{"compound": "orthorhombic lutetium oxide bromide", "space_group": "Pmmn", "method": "hybrid DFT (HSE06)", "calculated band-gap energy [eV]": 5.65}
{"compound": "CuScTe2", "space_group": "P3m1", "method": "hybrid DFT (HSE06)", "calculated band-gap energy [eV]": 0.87}
{"compound": "tetragonal ThBa2S6", "space_group": "I41/amd", "lab value": "ThBa2S6 (P42/nmc): band gap = 2.46 eV (optical measurement)", "method": "hybrid DFT (HSE06)", "calculated band-gap energy [eV]": 1.91}
{"compound": "orthorhombic BiAgSeBr2", "space_group": "Cmcm", "method": "HSE06+D3", "calculated band-gap energy [eV]": 1.40}
{"compound": "orthorhombic W2CaO7", "space_group": "Cmc21", "method": "hybrid DFT (HSE06)", "calculated band-gap energy [eV]": 3.09}
{"compound": "orthorhombic Bi3ZnMg2Cs3", "space_group": "Pmmn", "method": "hybrid DFT (HSE06)", "calculated band-gap energy [eV]": 0.61}
{"compound": "BaNbF7", "space_group": "P21/m", "method": "DFT (r2SCAN)", "calculated band-gap energy [eV]": 5.43}
{"compound": "hexagonal Rb2Te2", "space_group": "P-62m", "method": "hybrid DFT (HSE06)", "calculated band-gap energy [eV]": 1.18}
{"compound": "Ca3BeSiN4", "space_group": "C2", "method": "DFT (r2SCAN)", "calculated band-gap energy [eV]": 2.87}
{"compound": "Li2BaAs2", "space_group": "I4/mmm", "method": "HSEsol", "calculated band-gap energy [eV]": 0.57}
{"compound": "rhombohedral cesium tribromogermanate", "space_group": "R3m", "method": "an optimally tuned hybrid with spin-orbit coupling", "calculated band-gap energy [eV]": 2.14}
{"compound": "rhombohedral thallium bismuth ditelluride", "space_group": "R-3m", "system": "spin polarisation off", "method": "r²SCAN+rVV10", "calculated band-gap energy [eV]": 0.55}
{"compound": "tetragonal AuLaO", "space_group": "P4/nmm", "system": "start: r²SCAN", "method": "GW (G₀W₀@r²SCAN)", "calculated band-gap energy [eV]": 0.59}
{"compound": "Cs2RbBiF6", "space_group": "Fm-3m", "method": "DFT (r2SCAN)", "calculated band-gap energy [eV]": 5.25}
{"compound": "trigonal Mg2CaSb2", "space_group": "P-3m1", "method": "hybrid DFT (HSE06)", "calculated band-gap energy [eV]": 1.32}
{"compound": "tetragonal K5Cs5Te2Se3", "space_group": "I-4m2", "method": "DFT (PBE)", "calculated band-gap energy [eV]": 1.86}
{"compound": "rhombohedral La3BN4", "space_group": "R-3c", "method": "DD-r²SCANH with spin-orbit coupling", "calculated band-gap energy [eV]": 2.25}
{"compound": "orthorhombic dineodymium tritelluride", "space_group": "Pnma", "lab value": "Nd2Te3 (phase not stated): band gap = 0.8 eV", "method": "HSEsol", "remark": "4f levels left out", "calculated band-gap energy [eV]": 0.26}
{"compound": "cubic CrPdKF6", "space_group": "F-43m", "method": "r²SCAN+U", "calculated band-gap energy [eV]": 1.79}
{"compound": "tetragonal potassium tetrafluoroiodate(III)", "space_group": "P4/mbm", "method": "PBE0", "calculated band-gap energy [eV]": 5.30}
{"compound": "tetragonal NbCs2SBr5", "space_group": "I4mm", "method": "GW (G₀W₀@r²SCAN)", "calculated band-gap energy [eV]": 3.42}
{"compound": "W3Se2Br12", "space_group": "C2/m", "method": "an optimally tuned hybrid with spin-orbit coupling", "calculated band-gap energy [eV]": 1.11}
{"compound": "hexagonal Pb3Rb", "space_group": "P63/mmc", "method": "DFT (r2SCAN)", "calculated band-gap energy [eV]": 0.00}
{"compound": "tetragonal calcium diamide", "space_group": "I41/amd", "method": "DD-RSH-CAM", "calculated band-gap energy [eV]": 6.20}
{"compound": "HgCdTe2", "space_group": "R32", "method": "hybrid DFT (HSE06)", "calculated band-gap energy [eV]": 0.65}
{"compound": "orthorhombic CuTe2Cl", "space_group": "P21212", "lab value": "CuTe2Cl (P21/c): optical gap = 1.2 eV (single crystal, 298 K, spectral reflectance)", "method": "hybrid DFT (HSE06)", "calculated band-gap energy [eV]": 1.57}
{"compound": "cubic In3LiI6", "space_group": "Fm-3m", "method": "r²SCAN+rVV10", "calculated band-gap energy [eV]": 0.88}
{"compound": "tetragonal MnCaO2", "space_group": "I41/amd", "method": "hybrid DFT (HSE06)", "calculated band-gap energy [eV]": 3.57}
{"compound": "ZnBeSiO4", "space_group": "I212121", "method": "DD-r²SCANH with spin-orbit coupling", "calculated band-gap energy [eV]": 7.93}
{"compound": "trigonal AlLaTeO6", "space_group": "P312", "method": "hybrid DFT (HSE06)", "calculated band-gap energy [eV]": 5.47}
{"compound": "rhombohedral HgSrO2", "space_group": "R-3m", "method": "hybrid DFT (HSE06)", "calculated band-gap energy [eV]": 4.03}
{"compound": "trigonal Hf7Ge2O18", "space_group": "P321", "method": "hybrid DFT (HSE06)", "calculated band-gap energy [eV]": 5.52}